rVV10 gives ordered ZrS1.5Te0.5 (P3m1, #156) (-0.5% (0001) biaxial strain) a calculated band gap Eg of 0.00 eV.
SCAN predicts that Sn2Si (P-3m1, #164) has a calculated band gap Eg of 0.00 eV.
DD-r2SCANH predicts that BaSnF4 (Amm2) has a calculated band gap Eg of 5.99 eV.
HSE06+D3(BJ) predicts that Ga6Se5S (P3m1, #156) (+0.8% uniaxial strain parallel to [1-100]) has a calculated band gap Eg of 1.71 eV.
BEEF-vdW predicts that hafnium oxide (P42/nmc, #137) has a calculated band gap Eg of 4.78 eV. As measured, HfO2 (P21/c) has a band gap of 5.9 eV.
AM05 gives ordered Mg0.5Zn2.5Y2Mn (I4mm, #107) a calculated band gap Eg of 0.00 eV.
MN12-L predicts that NaCl-type scandium phosphide has a calculated band gap Eg of 0.00 eV. When it is measured, the band gap is 1.1 eV.
HSE06 hybrid DFT predicts that Ge2S3 (R-3) has a calculated band gap Eg of 0.84 eV.
HSE06 hybrid DFT gives MgZrRuAu (P4mm, #99) a calculated band gap Eg of 0.00 eV.
optB88-vdW gives IrAl5 (Pmmm, #47) (+0.8% (010) biaxial strain) a calculated band gap Eg of 0.00 eV.
SG4 predicts that BaYAg4 (C2/m, #12) has a calculated band gap Eg of 0.00 eV.
DD-RSH-CAM predicts that InScO3 (Imma, #74) has a calculated band gap Eg of 4.08 eV.
DD-RSH-CAM predicts that PdAl2F6 (Fm-3m, #225) (in the PdTl2F6 lattice) has a calculated band gap Eg of 3.32 eV.
DFT (PBEsol) predicts that In2GaAs2Sb (P3m1, #156) (+1.6% strain along the [0001] axis, no transverse cell relaxation) has a calculated band gap Eg of 0.00 eV.
WC gives As4Se3O4 (Amm2) a calculated band gap Eg of 0.00 eV.
DFT-LDA gives RbMgCl3 (Pm-3m) a calculated band gap Eg of 4.35 eV.
DFT-LDA gives KInCl3 (R3, #146) (+1% (0001) biaxial strain) a calculated band gap Eg of 2.08 eV.
HSE06 hybrid DFT predicts that Cs5F4Cl (C2/m, #12) (shear strain of +3.38% between the [100] and [010] directions) has a calculated band gap Eg of 6.53 eV.
DFT (PBEsol) predicts that Cu2ZnHfS4 (I-42m, #121) (-0.8% (001) biaxial strain) has a calculated band gap Eg of 1.25 eV.
HSE12 predicts that Sn2GeSSe5 (P3m1, #156) has a calculated band gap Eg of 0.88 eV.
DD-RSH-CAM gives As4SeS3Cl4 (Cm, #8) a calculated band gap Eg of 2.36 eV.
PBEsol+DMFT gives Hf3NbC4 (P4/mmm) (on the lattice of Hf3ZrC4) a calculated band gap Eg of 0.00 eV.
DD-RSH-CAM predicts that HRhS2 (Pmn21, #31) (+1% (010) biaxial strain) has a calculated band gap Eg of 1.49 eV.
MN12-SX gives Rb2PbI4 (C2/m, #12) a calculated band gap Eg of 3.32 eV.
GW (G0W0 from r2SCAN) predicts that InGaN2 (Cm) has a calculated band gap Eg of 1.36 eV. Experiment gives In0.5Ga0.5N (alloy, wurtzite, P63mc) a band gap of 1.75 eV (film, 295 K, optical absorption).
HSE06 hybrid DFT predicts that Ge2Sn4SiC (Amm2, #38) (-1.6% uniaxial strain parallel to [100]) has a calculated band gap Eg of 0.00 eV.
PBEsol+D3(BJ) gives CaMgGe (F-43m, #216) (in the CaMgSi lattice) a calculated band gap Eg of 0.67 eV.
HSE06 hybrid DFT gives ordered Mg2PdGa0.5Al0.5 (P-6m2, #187) a calculated band gap Eg of 0.00 eV.
HSE06 hybrid DFT predicts that PbLaAuSeTe2 (Cmcm, #63) (in the PbLaAgSeTe2 lattice) has a calculated band gap Eg of 1.20 eV.
HSE06 hybrid DFT predicts that Cd4Hg2Se4TeS (Cm, #8) has a calculated band gap Eg of 0.68 eV.
r2SCAN meta-GGA gives Be2CdZn2S5 (R3m, #160) a calculated band gap Eg of 2.65 eV.
r2SCAN meta-GGA predicts that GaSiP (R3m, #160) has a calculated band gap Eg of 1.25 eV.